Simulation summary

PBE predicts that LiAl5S8 (F-43m, #216) has an incompressibility of 76 GPa.

HSE06@PBE gives a 2D sheet of Ge2SiP3 (in-plane strain: +1.5%, biaxial) a calculated min. direct gap of 2.350 eV.

rigid-ion Morse (force field) gives Ba2SrTi3O9 (Cm, #8) ((001) plane strained biaxially by -1%) (remark: doubtful) an average volume per atom of 12.4 A^3/atom.

PBE+D3(BJ) predicts that rocksalt potassium fluoride (uniaxial ε_[001] = +2%, ε⊥ = 0) (remark: without LO-TO splitting) has a highest-frequency Γ mode without LO–TO splitting of 184 cm-1. As measured, unstrained KF (Fm-3m) has a highest zone-centre phonon of 185.8 cm⁻¹.

MACE-MPA-0 (machine-learned potential) predicts that WRuIr2O8 (Cmmm, #65) has an incompressibility of 244 GPa.

r2SCAN+D3(BJ) predicts that ordered CdSnAs0.5P1.5 (Pc, #7) (remark: doubtful: it includes the strain energy of another functional's geometry) has an energy relative to the C2 ordering of 31.16 meV per atom.

r2SCAN predicts that elpasolite Rb2KInF6 has an a of 9.126 Å, a density ρ of 3.835 g/cc, a mean NN distance of 2.349 Å, a minimum first-shell coordination distance d_min of In of 2.076 Å and a longest In–X distance (X = first-shell neighbor) of 2.076 Å. As measured, it has a = 9.091 Å (298 K, diffraction).

SevenNet-0 (machine-learned potential) gives monoclinic lithium carbonate ((001) plane strained biaxially by +1.6%) an energy difference ΔE with respect to the unstrained lattice of 1.730 meV per atom and a half-trace of the in-plane stress tensor (compression negative) of 1.677 GPa.